{"formula": "Li2InCl3", "sg": "#71", "xc": "HSE06", "crystallographic density Dx [g/cm^3]": 2.866, "mean nearest-neighbour distance [Å]": 2.569, "unit-cell parameter a [Å]": 4.130, "unit-cell parameter b [Å]": 5.223, "lattice parameter c [Å]": 12.62, "mean In-site bond distance (CN = 8) [Å]": 3.337}
{"formula": "CuAu", "sg": "Pmma", "xc": "r2SCAN", "crystallographic density Dx [g/cm^3]": 14.85, "mean nearest-neighbour distance [Å]": 2.663, "unit-cell parameter a [Å]": 4.526, "unit-cell parameter b [Å]": 2.800, "lattice parameter c [Å]": 4.598, "mean Cu-site bond distance (CN = 12) [Å]": 2.748, "expt.": "CuAu (tetra-auricupride, P4/mmm): density = 15.03 g/cm³"}
{"formula": "CaInAlGe2", "sg": "P3m1", "xc": "PBEsol", "crystallographic density Dx [g/cm^3]": 4.757, "mean nearest-neighbour distance [Å]": 2.707, "unit-cell parameter a [Å]": 4.304, "lattice parameter c [Å]": 7.118, "mean Ca-site bond distance (CN = 6) [Å]": 3.033}
{"formula": "GaNbO4 (gallium orthoniobate)", "sg": "#12", "xc": "r2SCAN", "crystallographic density Dx [g/cm^3]": 5.021, "mean nearest-neighbour distance [Å]": 1.885, "unit-cell parameter a [Å]": 12.51, "unit-cell parameter b [Å]": 3.797, "lattice parameter c [Å]": 6.631, "β (conventional cell) [deg]": 107.9, "expt.": "a = 12.66, b = 3.792, c = 6.615 Å (diffraction, on the paper's own axes)"}
{"formula": "KRbNa2ZrS3Se", "sg": "#8", "xc": "r2SCAN", "crystallographic density Dx [g/cm^3]": 2.239, "mean nearest-neighbour distance [Å]": 2.687, "unit-cell parameter a [Å]": 9.508, "unit-cell parameter b [Å]": 10.04, "lattice parameter c [Å]": 7.828, "β (conventional cell) [deg]": 119.8}
{"formula": "RaSrPd2O6", "sg": "#156", "xc": "r2SCAN", "crystallographic density Dx [g/cm^3]": 6.863, "mean nearest-neighbour distance [Å]": 2.142, "unit-cell parameter a [Å]": 5.713, "lattice parameter c [Å]": 5.328, "mean Ra–neighbor distance (9 nearest neighbors) [Å]": 2.877, "mean Sr–neighbor distance (9 nearest neighbors) [Å]": 2.834}
{"formula": "HgSb2Te2Cl2", "sg": "C2/m", "xc": "r2SCAN", "crystallographic density Dx [g/cm^3]": 5.806, "mean nearest-neighbour distance [Å]": 2.949, "unit-cell parameter a [Å]": 15.02, "unit-cell parameter b [Å]": 4.147, "lattice parameter c [Å]": 7.316, "β (conventional cell) [deg]": 104.8}
{"formula": "LaAg4Ga2", "sg": "I4/mmm", "xc": "r2SCAN", "crystallographic density Dx [g/cm^3]": 8.667, "mean nearest-neighbour distance [Å]": 2.790, "unit-cell parameter a [Å]": 7.071, "lattice parameter c [Å]": 5.439, "mean Ga-site bond distance (CN = 10) [Å]": 2.863}
{"formula": "BiSbSSe2", "sg": "#156", "xc": "r2SCAN+D3(BJ)", "crystallographic density Dx [g/cm^3]": 6.298, "mean nearest-neighbour distance [Å]": 2.829, "unit-cell parameter a [Å]": 4.031, "lattice parameter c [Å]": 9.755, "mean Bi-site bond distance (CN = 6) [Å]": 2.899}
{"formula": "BaNiSn3", "sg": "#107", "xc": "r2SCAN", "crystallographic density Dx [g/cm^3]": 7.154, "mean nearest-neighbour distance [Å]": 2.769, "unit-cell parameter a [Å]": 4.839, "lattice parameter c [Å]": 10.95, "mean Ni-site bond distance (CN = 5) [Å]": 2.601, "expt.": "a = 4.82 Å (single crystal, single-crystal X-ray diffraction)"}
{"formula": "InSb3STe2Se3", "sg": "#8", "xc": "r2SCAN+D3(BJ)", "crystallographic density Dx [g/cm^3]": 5.888, "mean nearest-neighbour distance [Å]": 2.770, "unit-cell parameter a [Å]": 19.72, "unit-cell parameter b [Å]": 4.060, "lattice parameter c [Å]": 7.130, "β (conventional cell) [deg]": 97.05}
{"formula": "MgIrSb", "sg": "F-43m", "xc": "r2SCAN", "crystallographic density Dx [g/cm^3]": 9.350, "mean nearest-neighbour distance [Å]": 2.692, "unit-cell parameter a [Å]": 6.217, "mean Ir-site bond distance (CN = 8) [Å]": 2.692}
{"formula": "LaPtGa3", "sg": "#107", "xc": "r2SCAN", "crystallographic density Dx [g/cm^3]": 8.996, "mean nearest-neighbour distance [Å]": 2.636, "unit-cell parameter a [Å]": 4.363, "lattice parameter c [Å]": 10.53, "mean La-site bond distance (CN = 16) [Å]": 3.375}
{"formula": "LiSrP", "sg": "P63/mmc", "xc": "r2SCAN", "crystallographic density Dx [g/cm^3]": 3.132, "mean nearest-neighbour distance [Å]": 2.757, "unit-cell parameter a [Å]": 4.368, "lattice parameter c [Å]": 8.057, "mean Sr-site bond distance (CN = 12) [Å]": 3.227}
{"formula": "MoMn2Si", "sg": "#225", "xc": "r2SCAN", "crystallographic density Dx [g/cm^3]": 8.191, "mean nearest-neighbour distance [Å]": 2.488, "unit-cell parameter a [Å]": 5.746, "mean Mo-site bond distance (CN = 8) [Å]": 2.488}
{"formula": "LaTi2Zn4", "sg": "#139", "xc": "r2SCAN", "crystallographic density Dx [g/cm^3]": 6.622, "mean nearest-neighbour distance [Å]": 2.707, "unit-cell parameter a [Å]": 7.079, "lattice parameter c [Å]": 4.967, "mean Zn-site bond distance (CN = 11) [Å]": 2.882}
{"formula": "HfPt6Si4", "sg": "P-6m2", "xc": "r2SCAN", "crystallographic density Dx [g/cm^3]": 14.45, "mean nearest-neighbour distance [Å]": 2.441, "unit-cell parameter a [Å]": 7.224, "lattice parameter c [Å]": 3.717, "mean Hf-site bond distance (CN = 12) [Å]": 2.979}
{"formula": "RbNaAg2Se2", "sg": "P-3m1", "xc": "HSE06", "crystallographic density Dx [g/cm^3]": 5.126, "mean nearest-neighbour distance [Å]": 2.879, "unit-cell parameter a [Å]": 4.553, "lattice parameter c [Å]": 8.701, "mean Rb-site bond distance (CN = 12) [Å]": 3.668}
{"formula": "NaGaSTe", "sg": "#164", "xc": "r2SCAN+D3(BJ)", "crystallographic density Dx [g/cm^3]": 4.006, "mean nearest-neighbour distance [Å]": 2.690, "unit-cell parameter a [Å]": 3.526, "lattice parameter c [Å]": 19.43, "mean Na-site bond distance (CN = 4) [Å]": 3.088}
{"formula": "CuAl6Si2", "sg": "P-62m", "xc": "r2SCAN", "crystallographic density Dx [g/cm^3]": 3.348, "mean nearest-neighbour distance [Å]": 2.518, "unit-cell parameter a [Å]": 6.572, "lattice parameter c [Å]": 3.734, "mean Cu-site bond distance (CN = 9) [Å]": 2.511}
{"formula": "Au3In4", "sg": "#65", "xc": "r2SCAN", "crystallographic density Dx [g/cm^3]": 10.72, "mean nearest-neighbour distance [Å]": 2.791, "unit-cell parameter a [Å]": 6.493, "unit-cell parameter b [Å]": 11.10, "lattice parameter c [Å]": 4.516, "mean Au-site bond distance (CN = 12) [Å]": 3.279}
{"formula": "NbRuP", "sg": "#216", "xc": "r2SCAN", "crystallographic density Dx [g/cm^3]": 7.584, "mean nearest-neighbour distance [Å]": 2.520, "unit-cell parameter a [Å]": 5.819, "mean P-site bond distance (CN = 4) [Å]": 2.520}
{"formula": "Ca3N2 (tricalcium dinitride)", "sg": "#164", "xc": "PBEsol", "crystallographic density Dx [g/cm^3]": 2.921, "mean nearest-neighbour distance [Å]": 2.396, "unit-cell parameter a [Å]": 3.835, "lattice parameter c [Å]": 6.618, "mean N-site bond distance (CN = 8) [Å]": 2.710, "expt.": "Ca3N2 (cubic, Ia-3): density = 2.54 g/cm³"}
{"formula": "BaMgSn2Te4", "sg": "#10", "xc": "r2SCAN", "crystallographic density Dx [g/cm^3]": 5.516, "mean nearest-neighbour distance [Å]": 3.177, "unit-cell parameter a [Å]": 7.920, "unit-cell parameter b [Å]": 4.579, "lattice parameter c [Å]": 7.990, "β (conventional cell) [deg]": 109.1}
{"formula": "RbLiZnS2", "sg": "#15", "xc": "r2SCAN", "crystallographic density Dx [g/cm^3]": 3.301, "mean nearest-neighbour distance [Å]": 2.582, "unit-cell parameter a [Å]": 7.533, "unit-cell parameter b [Å]": 11.18, "lattice parameter c [Å]": 6.327, "β (conventional cell) [deg]": 123.1}
{"formula": "ordered Cs0.2K0.4Rb0.4F", "sg": "#12", "xc": "r2SCAN", "crystallographic density Dx [g/cm^3]": 3.625, "mean nearest-neighbour distance [Å]": 2.719, "unit-cell parameter a [Å]": 13.18, "unit-cell parameter b [Å]": 3.935, "lattice parameter c [Å]": 9.678, "β (conventional cell) [deg]": 119.4}
{"formula": "Ge2SnS2Se", "sg": "#156", "xc": "PBEsol", "crystallographic density Dx [g/cm^3]": 5.211, "mean nearest-neighbour distance [Å]": 2.665, "unit-cell parameter a [Å]": 3.900, "lattice parameter c [Å]": 9.847, "mean Ge-site bond distance (CN = 6) [Å]": 2.736}
{"formula": "Fe2CoIr6", "sg": "#162", "xc": "r2SCAN", "crystallographic density Dx [g/cm^3]": 18.09, "mean nearest-neighbour distance [Å]": 2.601, "unit-cell parameter a [Å]": 4.663, "lattice parameter c [Å]": 6.454, "mean Fe–neighbor distance (12 nearest neighbors) [Å]": 2.648, "mean Co–neighbor distance (12 nearest neighbors) [Å]": 2.646}
{"formula": "CaRh2GeP", "sg": "I4mm", "xc": "PBEsol", "crystallographic density Dx [g/cm^3]": 7.063, "mean nearest-neighbour distance [Å]": 2.512, "unit-cell parameter a [Å]": 4.029, "lattice parameter c [Å]": 10.12, "mean Ca-site bond distance (CN = 20) [Å]": 3.322}
{"formula": "Ag2Al2S3O", "sg": "#7", "xc": "HSE06", "crystallographic density Dx [g/cm^3]": 4.030, "mean nearest-neighbour distance [Å]": 2.129, "unit-cell parameter a [Å]": 6.132, "unit-cell parameter b [Å]": 6.527, "lattice parameter c [Å]": 9.635, "β (conventional cell) [deg]": 125.3}
{"formula": "Cs2Rb2AuBr3", "sg": "Cmmm", "xc": "r2SCAN", "crystallographic density Dx [g/cm^3]": 3.990, "mean nearest-neighbour distance [Å]": 3.554, "unit-cell parameter a [Å]": 10.09, "unit-cell parameter b [Å]": 14.33, "lattice parameter c [Å]": 5.030, "mean Cs–neighbor distance (6 nearest neighbors) [Å]": 3.568}
{"formula": "CoRhAs2", "sg": "Pmn21", "xc": "r2SCAN", "crystallographic density Dx [g/cm^3]": 8.936, "mean nearest-neighbour distance [Å]": 2.373, "unit-cell parameter a [Å]": 3.536, "unit-cell parameter b [Å]": 5.490, "lattice parameter c [Å]": 5.966, "mean Rh–neighbor distance (10 nearest neighbors) [Å]": 2.641}